DFT results

fluorite-type cobalt disilicide (space group Fm-3m), at a pressure of 1.5 GPa by DFT (PBEsol) -> computed band gap 0.0 eV
Cd<sub>2</sub>SSe (space group P-6m2), (0001)-plane biaxial strain: +2.4%, cell clamped out of plane by WC -> computed band gap 0.0 eV
Mg2PBr (space group R3m), on the lattice of Mg2PI by HSE06@PBE -> computed band gap 1.2 eV
TiHf<sub>3</sub>O<sub>8</sub> (space group P-4m2) by r2SCAN meta-GGA -> computed band gap 2.7 eV
W<sub>2</sub>S<sub>3</sub>Se (space group Pmc2<sub>1</sub>) by PBE+D3(BJ) -> computed band gap 0.8 eV
Y2Tl5In (space group I4/mmm) by DFT (PBEsol) -> computed band gap 0.0 eV
Al<sub>4</sub>P<sub>3</sub>As (space group Amm2), +2.4% uniaxial strain parallel to [010] by HSE06 hybrid DFT -> computed band gap 2.0 eV
NbScBa<sub>2</sub>O<sub>6</sub> (space group P4/mmm) by HSE06 hybrid DFT -> computed band gap 1.7 eV
InTe (space group Fm-3m), +1% biaxial strain in the (001) plane by revPBE -> computed band gap 0.0 eV [lab value: unstrained InTe (tetragonal TlSe-type, I4/mcm): band gap 0.4 eV (77 K, scanning tunnelling spectroscopy)]
magnesium orthotitanate (space group Fd-3m), lattice fixed to that of Mg<sub>2</sub>SiO<sub>4</sub> by DFT (PBE) -> computed band gap 4.7 eV
3R-copper indium oxide by HSE06 hybrid DFT -> computed band gap 1.7 eV
Ga<sub>3</sub>InO<sub>6</sub> (space group R3), -2.4% (0001) biaxial strain by DFT (PBEsol) -> computed band gap 2.3 eV [lab value: (In0.25Ga0.75)2O3 (alloy): band gap 4.55 eV (film)]